Computed values

According to AM05, NbCu$_2$Zn$_3$ [P4/mmm] has a V/N of 13.4 Å³ per atom. According to HSE06, NbV$_3$Pd$_8$ [C2/m] has a V/N of 14.4 Å³ per atom. According to PET-MAD-S 1.6+D3(BJ) (machine-learned potential), HfSnS2Se2 [P-3m1] (-0.5% biaxial strain in the (0001) plane) has a V/N of 23.9 Å³ per atom. According to SCAN+rVV10, RhCu$_2$Al [P4mm] has a V/N of 12.3 Å³ per atom. At the HISS level, MnCr2SnO6 [R3] shows a V/N of 10.5 Å³ per atom. At the r2SCAN level, Cd2SbI [I-42d] shows a V/N of 38.1 Å³ per atom. At the PET-OMat-S (machine-learned potential) level, In$_3$GaAs$_3$Sb [Pm] (+0.75% uniaxial deformation along [001]) shows a V/N of 29.9 Å³ per atom. According to mBEEF, Ti$_4$O [Pm-3m] has a V/N of 14.2 Å³ per atom. According to r2SCAN, Ni$_4$GeSi [P4/mmm] has a V/N of 12.7 Å³ per atom. According to PBEsol, ScBiO$_3$ [C2/m] has a V/N of 14.1 Å³ per atom. Experiment gives ScBiO3 (C2) a volume of 13.73 Å³/atom (diffraction). At the optB88-vdW level, In$_2$S$_2$Se [I4$_1$md] shows a V/N of 31.2 Å³ per atom. At the r2SCAN+D3(BJ)-ATM level, Ba$_2$V$_3$O$_9$ [P2$_1$] (+2.25% uniaxial deformation along [001]) shows a V/N of 14.9 Å³ per atom. When unstrained Ba2V3O9 (P21) is measured, the volume is 14.70 Å³/atom (diffraction). At the PET-OMat-S (machine-learned potential) level, GaAlP$_2$ [P-4m2] (+1.5% uniaxial deformation along [100]) shows a V/N of 21.0 Å³ per atom. According to PET-MAD-S 1.6 (machine-learned potential), TiMg [P4/nmm] has a V/N of 19.7 Å³ per atom. At the PBEsol level, WTiC [P-3m1] shows a V/N of 12.4 Å³ per atom. At the r2SCAN+rVV10 level, VNi [P2/m] shows a V/N of 11.5 Å³ per atom. At the HSE06 level, CrAl$_4$ [Im-3m] shows a V/N of 17.9 Å³ per atom. At the PET-MAD-S 1.6 (machine-learned potential) level, Cd$_2$Zn$_2$SSe$_3$ [Amm2] shows a V/N of 24.8 Å³ per atom. According to HSE06+D3(BJ), InAlGa2TeSe3 [#8] (-0.8% equibiaxial strain in (100)) has a V/N of 25.9 Å³ per atom. At the GFN1-xTB (tight binding) level, Ga4AlP4Sb [Imm2] (-2% biaxial strain in the (001) plane) shows a V/N of 22.7 Å³ per atom. According to SevenNet-0 (machine-learned potential), LaPtIrGe2 [I-4m2] has a V/N of 19.4 Å³ per atom. According to PET-OMAD-S+D3(BJ) (machine-learned potential), InAl$_2$As$_3$ [P3m1] has a V/N of 23.9 Å³ per atom. According to r2SCAN-L, ZrTiC$_2$ [P4/mmm] has a V/N of 11.7 Å³ per atom. According to r2SCAN+rVV10, AlGaV$_2$O$_8$ [Cm] has a V/N of 10.9 Å³ per atom. At the HSE06 level, In$_4$AlN$_5$ [R3m] shows a V/N of 14.4 Å³ per atom. According to r2SCAN, Ti$_3$In [P4/mmm] has a V/N of 18.2 Å³ per atom. According to LDA, CSbO$_3$ [R-3m] has a V/N of 12.1 Å³ per atom. At the PBEsol level, pyrite-type OsO$_2$ shows a V/N of 9.7 Å³ per atom. Measurements on OsO2 (P42/mnm) find a volume of 10.75 Å³/atom (diffraction). At the PET-MAD-S 1.6 (machine-learned potential) level, Cs2AgNbSe4 [Fddd, orthorhombic] shows a V/N of 35.7 Å³ per atom. As measured, Cs2AgNbSe4 (Fddd) has a volume of 34.89 Å³/atom (diffraction). According to PET-OMat-S (machine-learned potential), BaZrN$_2$ [P4/nmm] has a V/N of 18.6 Å³ per atom. At the r2SCAN level, Li2AlGaSe4 [I-4] shows a V/N of 23.3 Å³ per atom. According to LDA, KHO [Cmc2$_1$] has a V/N of 12.2 Å³ per atom. As measured, KHO (P21/c) has a volume of 14.04 Å³/atom (diffraction).